First-principles data

Task: estimate the r2SCAN result for Nb₂B [I4/mcm].
Answer: shear modulus 157 GPa and Young's modulus (Y) 383 GPa

Task: estimate the r2SCAN result for Pu₂Pt₃ [Cmce].
Answer: shear modulus 38 GPa and Young's modulus (Y) 103 GPa

Q: What does r²SCAN+rVV10 give for Cu₃PSe₃S [Cm]?
A: The computed band gap Eg is 0.43 eV.

Q: What does r²SCAN+rVV10 give for hexagonal Na3Sb [P63/mmc]?
A: The mass density is 2.77 g/cm^3, the ΔE vs. competing phases is -83 meV/atom and the cohesion energy is 2.12 eV per atom.
Experimentally, it has a density of 2.67 g/cm³ (hexagonal, calculated from crystal structure).

Q: What does r2SCAN give for HfTiInC [P-3m1]?
A: The atomic volume is 16.4 A^3/atom.

Q: What does r²SCAN+U give for Ni₁₆MnSn₁₅O₄₈ [R3]?
A: The mass density is 6.65 g/cm^3 and the ΔE vs. competing phases is 55 meV/atom.

Q: What does r²SCAN+rVV10 give for the (010) facet of ordered Hg₀.₂₅Zn₀.₇₅Se [Pmn2₁]?
A: The specific surface energy is 0.41 J/m^2.

Task: estimate the r2SCAN result for LaPd₄Au₂ [I4/mmm].
Answer: computed band gap Eg 0.00 eV

Q: What does r2SCAN give for G-La2Si2O7 [P21/c]?
A: The atomic volume is 14.3 A^3/atom.
In the lab, La2Si2O7 (P-1) shows a volume of 13.17 Å³/atom (diffraction).

Q: What does r2SCAN give for LiHg₃ [P6₃/mmc]?
A: The E_f is -0.20 eV per atom.
When LiHg3 (P63/mmc) is measured, the formation enthalpy is -0.2928 eV/atom.

Task: estimate the r2SCAN result for the (401̄) facet of Lu₁₆O₁₆TeSe₇ [C2/m].
Answer: specific surface energy 0.70 J/m^2

Task: estimate the RPBE result for the (101̄3) facet of Sc₂Hf₃N₄ [P3̄m1] (remark: on (10−13), next to Hf, at a higher saddle than the lowest, with the bond at 1.85 Å).
Answer: CO dissociation TS energy (RPBE) -1.951 eV